First-principles data

[r2SCAN meta-GGA] BaPt2Zn2 (space group I4/mmm) (remark: without LO-TO splitting): highest zone-center phonon frequency = 169 cm⁻¹
[vdW-DF] TiAuZnGa (space group Pmmm) (remark: without LO-TO splitting): highest zone-center phonon frequency = 233 cm⁻¹
[GGA-PBEsol] ZrAgIn (space group F-43m) (remark: without LO-TO splitting): highest zone-center phonon frequency = 190 cm⁻¹
[r2SCAN meta-GGA] LiAgAl2Se4 (space group I-42m), sheared by +3.6% between the [110] and [001] axes (remark: without LO-TO splitting): highest zone-center phonon frequency = 410 cm⁻¹
[PET-OMat-S (machine-learned potential)] LaYAl2 (space group P4/mmm) (remark: without LO-TO splitting): highest zone-center phonon frequency = 209 cm⁻¹
[r2SCAN+D3(BJ)] CdI2-type silicon disulfide (remark: without LO-TO splitting): highest zone-center phonon frequency = 579 cm⁻¹ [measured: SiS2 (bulk chain structure of edge-sharing tetrahedra, Ibam): highest zone-centre phonon 630 cm⁻¹ (Raman)]
[GGA-PBEsol] MoAl2 (space group Cmmm), in the unit cell of TaAl2 (remark: without LO-TO splitting): highest zone-center phonon frequency = 359 cm⁻¹
[r2SCAN meta-GGA] Cs2Ag2ThS4 (space group C2/m) (remark: without LO-TO splitting): highest zone-center phonon frequency = 283 cm⁻¹
[GGA-PBEsol] K4PdPtH4 (space group Cmmm) (remark: without LO-TO splitting): highest zone-center phonon frequency = 1973 cm⁻¹
[r2SCAN meta-GGA] Ti6O (space group P-31m) (remark: without LO-TO splitting): highest zone-center phonon frequency = 503 cm⁻¹
[optB88-vdW] LuCuCd (space group P6_3/mmc) (remark: without LO-TO splitting): highest zone-center phonon frequency = 167 cm⁻¹
[HSE06 hybrid DFT] BaZn3In (space group I4mm) (remark: without LO-TO splitting): highest zone-center phonon frequency = 149 cm⁻¹
[PET-OMAD-S (machine-learned potential)] AlPd2 (space group I4/mmm) (remark: without LO-TO splitting): highest zone-center phonon frequency = 314 cm⁻¹
[r2SCAN meta-GGA] Mg3BN3 (space group P4/mmm), +2% uniaxial strain along [001] (remark: without LO-TO splitting): highest zone-center phonon frequency = 1759 cm⁻¹
[r2SCAN meta-GGA] MoCo2 (space group Cmcm), under an applied pressure of 5 GPa (remark: without LO-TO splitting): highest zone-center phonon frequency = 303 cm⁻¹
[HSE06 hybrid DFT] pirquitasite (silver zinc tin sulfide) (space group I-4) (remark: without LO-TO splitting): highest zone-center phonon frequency = 346 cm⁻¹
[r2SCAN meta-GGA] RaAlO6I (space group P312) (remark: without LO-TO splitting): highest zone-center phonon frequency = 720 cm⁻¹
[r2SCAN meta-GGA] Na2LiAs9 (space group C2/m) (remark: without LO-TO splitting): highest zone-center phonon frequency = 450 cm⁻¹
[r2SCAN meta-GGA] Ba2AuCu (space group Fm-3m) (remark: without LO-TO splitting): highest zone-center phonon frequency = 86 cm⁻¹
[PET-MAD-S 1.6 (machine-learned potential)] HfV5W2 (space group I4/mmm) (remark: without LO-TO splitting): highest zone-center phonon frequency = 296 cm⁻¹
[r2SCAN+D3(BJ)] alpha-arsenic triselenide, (010) in-plane biaxial strain of +1.5% (remark: without LO-TO splitting): highest zone-center phonon frequency = 283 cm⁻¹
[GGA-PBEsol] LaYC4 (space group Cmmm) (remark: without LO-TO splitting): highest zone-center phonon frequency = 1672 cm⁻¹
[GGA-PBEsol] ScBiO3 (space group Cc), +3% biaxial strain in the (001) plane (remark: without LO-TO splitting): highest zone-center phonon frequency = 633 cm⁻¹
[GGA-PBEsol] MnRh (space group Pm-3m) (remark: without LO-TO splitting): highest zone-center phonon frequency = 232 cm⁻¹
[r2SCAN meta-GGA] gamma-silicon nitride (space group Fd-3m), uniaxial strain ε = +4.5% along [111] (remark: without LO-TO splitting): highest zone-center phonon frequency = 940 cm⁻¹ [measured: unstrained Si3N4 (P63/m): highest zone-centre phonon 1047 cm⁻¹ (Raman)]
[PET-OMat-S (machine-learned potential)] Nb2FePtSn2 (space group I-42d), +1.5% biaxial strain in the (100) plane (remark: without LO-TO splitting): highest zone-center phonon frequency = 256 cm⁻¹
[GGA-PBEsol] InTi2C (space group R3m) (remark: without LO-TO splitting): highest zone-center phonon frequency = 652 cm⁻¹
[GGA-PBEsol] Mg4CuGa (space group I422) (remark: without LO-TO splitting): highest zone-center phonon frequency = 266 cm⁻¹
[r2SCAN meta-GGA] BaPt2As (space group I-42d), -3% uniaxial strain along [110], other dimensions held (remark: without LO-TO splitting): highest zone-center phonon frequency = 328 cm⁻¹
[GGA-PBEsol] TiW2Ru (space group Immm) (remark: without LO-TO splitting): highest zone-center phonon frequency = 287 cm⁻¹
[GGA-PBEsol] Mn8SeTe7 (space group P3m1) (remark: not the ground state; without LO-TO splitting): highest zone-center phonon frequency = 216 cm⁻¹
[r2SCAN meta-GGA] La2AuCu (space group P4/mmm) (remark: without LO-TO splitting): highest zone-center phonon frequency = 112 cm⁻¹